Computed values

trigonal Zn3CdO4 (P3m1) by GW (G0W0 from PBEsol) -> calculated bandgap energy 0.95 eV [expt.: Zn3CdO4 (alloy, P63mc): band gap 2.46 eV (film, near-band-edge luminescence)]
wurtzite BP by r²SCAN+rVV10 -> VRH shear modulus G 176.0 GPa, VRH-averaged elastic modulus E 394.0 GPa, total energy with respect to the P-6m2 structure -410.0 meV/atom, Poisson's ratio from the Hill-averaged bulk and shear moduli 0.119, Vickers hardness predicted by an empirical model 26.58 GPa [expt.: BP (F-43m): shear modulus 157 GPa (polycrystal, derived from nanoindentation modulus and X-ray bulk modulus), Young's modulus 362 GPa (polycrystal, nanoindentation), Poisson's ratio 0.19, Vickers hardness 33 GPa (indentation)]
Ni by GGA-PBE -> lattice parameter a 3.519 Å, volumetric mass density 8.947 g cm⁻³, mean nearest-neighbor separation 2.488 Å [expt.: a = 3.524 Å (powder, standard reference value, from (222) reflection, X-ray diffraction), density 8.91 g/cm³ (fc cubic, 293 K)]
CsCl-type AuLi (Pm-3m) by PBE+D3 (remark: without LO-TO splitting) -> top zone-centre optical mode 377 cm⁻¹
trigonal SnPdAgAu (P3m1) by GGA-PBEsol -> electronic density of states near the Fermi level (within about 0.2 eV) 0.431 states/eV per atom, avg. Fermi velocity vF 7.698 10⁵ m/s
infinite-layer FeCaO2 (P4/mmm) by GGA-PBEsol -> net magnetic moment μ 0.76 μB/atom
hcp Co by GGA-PBE -> wavenumber of the lowest-lying optical phonon at the Brillouin zone centre (negative if imaginary) 148.6 cm⁻¹
tetragonal Bi6YNa (P4/mmm), -3% biaxial strain parallel to (001), zero out-of-plane strain by PET-OMAD-S (machine-learned potential) -> energy difference ΔE with respect to the unstrained lattice 18.71 meV/atom, mean biaxial stress (tension positive) -3.692 GPa